Q: What does DFT (r2SCAN) give for MnAgZnIn (P4mm) (-0.75% uniaxial strain along [110]) (remark: without LO-TO splitting)?
A: The highest-frequency Γ mode without LO–TO splitting is 195 cm⁻¹.

Task: estimate the SevenNet-0 (machine-learned potential) result for Nb3Cu2 (I4/mmm) (remark: doubtful: it relaxed to a cell whose proportions differ from the given one's by over 8%; without LO-TO splitting).
Answer: highest-frequency Γ mode without LO–TO splitting 187 cm⁻¹

Q: What does DFT (r2SCAN) give for InGa2Al3Sb6 (P3m1) ((11-20) in-plane biaxial strain of +2%) (remark: without LO-TO splitting)?
A: The highest-frequency Γ mode without LO–TO splitting is 316 cm⁻¹.

Q: What does DFT-PBEsol give for In2PAs (P21/m) (remark: without LO-TO splitting)?
A: The highest-frequency Γ mode without LO–TO splitting is 357 cm⁻¹.

Task: estimate the DFT-PBEsol result for Lu2In2GaN5 (R-3m) (remark: without LO-TO splitting).
Answer: highest-frequency Γ mode without LO–TO splitting 584 cm⁻¹

Task: estimate the MACE-MPA-0 (machine-learned potential) result for antiperovskite Sr3SnO (Pm-3m) ((001) biaxial strain, ε_∥ = +2.4%, ε_⊥ = 0) (remark: without LO-TO splitting).
Answer: highest-frequency Γ mode without LO–TO splitting 223 cm⁻¹

Task: estimate the PET-OMAD-S (machine-learned potential) result for CuSnBi (F-43m) (3 GPa) (remark: without LO-TO splitting).
Answer: highest-frequency Γ mode without LO–TO splitting 122 cm⁻¹

Task: estimate the DFT-PBEsol result for Ca3AlGa2Si2NbO14 (C2) (uniaxially strained by -0.5% along [100]) (remark: without LO-TO splitting).
Answer: highest-frequency Γ mode without LO–TO splitting 974 cm⁻¹

Task: estimate the DFT (r2SCAN) result for Ba2Mg2Bi2O (P63/mmc) (remark: without LO-TO splitting).
Answer: highest-frequency Γ mode without LO–TO splitting 653 cm⁻¹

Q: What does DFT-PBEsol give for SiGe (Fmmm) (at 3 GPa) (remark: without LO-TO splitting)?
A: The highest-frequency Γ mode without LO–TO splitting is 508 cm⁻¹.
Experiment gives Si0.5Ge0.5 (diamond-type random alloy, Fd-3m) a highest zone-centre phonon of 490 cm⁻¹ (film, 300 K, Raman scattering).

Task: estimate the DFT-PBEsol result for HfTiC2 (P4/mmm) (remark: without LO-TO splitting).
Answer: highest-frequency Γ mode without LO–TO splitting 655 cm⁻¹

Task: estimate the DFT-PBEsol result for InGa3AlN5 (R3m) (remark: without LO-TO splitting).
Answer: highest-frequency Γ mode without LO–TO splitting 763 cm⁻¹

Task: estimate the DFT (r2SCAN) result for Hf3SiO8 (P-43m) (remark: without LO-TO splitting).
Answer: highest-frequency Γ mode without LO–TO splitting 829 cm⁻¹

Task: estimate the PET-OMat-S (machine-learned potential) result for SrZrNi2 (P4/mmm) (remark: without LO-TO splitting).
Answer: highest-frequency Γ mode without LO–TO splitting 200 cm⁻¹

Q: What does DFT (r2SCAN) give for MgCd2ZnSO3 (Pm) (remark: without LO-TO splitting)?
A: The highest-frequency Γ mode without LO–TO splitting is 534 cm⁻¹.

Task: estimate the DFT-PBEsol result for B4P3Sb (P3m1) (uniaxially strained by +0.5% along [1-100]) (remark: without LO-TO splitting).
Answer: highest-frequency Γ mode without LO–TO splitting 789 cm⁻¹

Task: estimate the HSE06+D3 result for Mg2Al2S3Te2 (P-3m1) (remark: without LO-TO splitting).
Answer: highest-frequency Γ mode without LO–TO splitting 576 cm⁻¹

Q: What does DFT (r2SCAN) give for BaTiIrIn (F-43m) (remark: without LO-TO splitting)?
A: The highest-frequency Γ mode without LO–TO splitting is 167 cm⁻¹.

Q: What does DFT-PBEsol give for AuInSn (R-3m) (remark: without LO-TO splitting)?
A: The highest-frequency Γ mode without LO–TO splitting is 129 cm⁻¹.

Q: What does DFT-PBEsol give for Nb3Mo3Ge2Si (P-62m) (remark: without LO-TO splitting)?
A: The highest-frequency Γ mode without LO–TO splitting is 463 cm⁻¹.

Task: estimate the DFT (LDA) result for delafossite CuInO2 (R-3m) (+2.4% shear strain between [11-20] and [1-100]) (remark: without LO-TO splitting).
Answer: highest-frequency Γ mode without LO–TO splitting 676 cm⁻¹
As measured, unstrained CuInO2 (3-layer polytype, R-3m) has a highest zone-centre phonon of 678 cm⁻¹ (powder, Raman).

Task: estimate the EAM (force field) result for L12 Ni3Al (uniaxially strained by +1% along [001]) (remark: without LO-TO splitting).
Answer: highest-frequency Γ mode without LO–TO splitting 376 cm⁻¹

Q: What does MACE-MPA-0 (machine-learned potential) give for Na2TlInCl4 (P2/m) (remark: without LO-TO splitting)?
A: The highest-frequency Γ mode without LO–TO splitting is 155 cm⁻¹.

Task: estimate the PET-OMat-S (machine-learned potential) result for Nb3W2Mo (P2/m) (uniaxially strained by +1.5% along [001]) (remark: without LO-TO splitting).
Answer: highest-frequency Γ mode without LO–TO splitting 231 cm⁻¹

Task: estimate the DFT-PBEsol result for Mg2PdO4 (Cmmm) (remark: without LO-TO splitting).
Answer: highest-frequency Γ mode without LO–TO splitting 594 cm⁻¹

Q: What does DFT (r2SCAN) give for SrFeCoSi2 (I-4m2) (remark: without LO-TO splitting)?
A: The highest-frequency Γ mode without LO–TO splitting is 425 cm⁻¹.

Q: What does DFT (r2SCAN) give for MnFe2ZnN (P4/mmm) (+2% biaxial strain in the (110) plane) (remark: without LO-TO splitting)?
A: The highest-frequency Γ mode without LO–TO splitting is 719 cm⁻¹.

Task: estimate the DFT (r2SCAN) result for Rb2InBiI6 (R-3) (remark: without LO-TO splitting).
Answer: highest-frequency Γ mode without LO–TO splitting 110 cm⁻¹

Q: What does SevenNet-0 (machine-learned potential) give for ScSnTe (P4/nmm) ((001) in-plane biaxial strain of +1%) (remark: without LO-TO splitting)?
A: The highest-frequency Γ mode without LO–TO splitting is 189 cm⁻¹.

Task: estimate the hybrid DFT (HSE06) result for rock salt TiN ((111) in-plane biaxial strain of -1%) (remark: without LO-TO splitting).
Answer: highest-frequency Γ mode without LO–TO splitting 566 cm⁻¹

Task: estimate the DFT (r2SCAN) result for SrIn2O4 (Pnma) ((001) in-plane biaxial strain of +1.6%) (remark: without LO-TO splitting).
Answer: highest-frequency Γ mode without LO–TO splitting 605 cm⁻¹

Task: estimate the DFT-PBEsol result for In5N4P (R3m) (-2.25% uniaxial strain along [0001], other dimensions held) (remark: without LO-TO splitting).
Answer: highest-frequency Γ mode without LO–TO splitting 572 cm⁻¹